First-principles data

At the HSE06 level, BiZnNbO6 [P-421m] shows a theoretical least direct gap of 1.58 eV and a theoretical band gap with spin-orbit coupling of 1.63 eV.
According to HSE06, double perovskite Ca2AlTaO6 has a theoretical least direct gap of 5.96 eV.
According to HSE06+D3, germanium(II) sulfide [P63mc] has a theoretical least direct gap of 2.48 eV, a theoretical band gap with spin-orbit coupling of 1.86 eV, a density of 3.32 g/cm³ and an energy above competing phases of 145 meV/atom. When GeS (Pnma) is measured, the smallest direct gap is 1.59 eV (single crystal, 295 K, photoreflectance) and the band gap is 1.6 eV. When GeS (amorphous) is measured, the density is 3.31 g/cm³ (red-brown form, specific gravity).
At the r²SCAN level, NaCaAlGeO5 [P21] shows a theoretical least direct gap of 3.25 eV.
At the HSE06 level, TlSe-type thallium indium sulfide shows a theoretical least direct gap of 1.53 eV, a density of 6.00 g/cm³ and an energy above competing phases of 26 meV/atom. Experiment gives TlInS2 (monoclinic layered, C2/c) a smallest direct gap of 2.28 eV (300 K, optical measurements).
At the HSE06 level, SrMnSiO5 [P-1] shows a theoretical least direct gap of 2.99 eV.
According to HSE06, BiCuBr4 [I41/a] has a theoretical least direct gap of 2.51 eV and a theoretical band gap with spin-orbit coupling of 1.54 eV.
At the HSE06 level, Li2Ba3Cu2MgGe2SiS12 [P1] shows a theoretical least direct gap of 3.39 eV.
According to HSE06, Sc2Si2Te3S3 [P1] has a theoretical least direct gap of 1.82 eV and a theoretical band gap with spin-orbit coupling of 1.53 eV.
According to HSE06, Cd3AsCl3 [Pnma] has a theoretical least direct gap of 2.55 eV and a theoretical band gap with spin-orbit coupling of 2.46 eV.
According to r²SCAN, Na2CaMn2GeV2O12 [I41/acd] has a theoretical least direct gap of 1.01 eV.
According to HSE06, Ba2CaH6 [Fm-3m] has a theoretical least direct gap of 3.29 eV.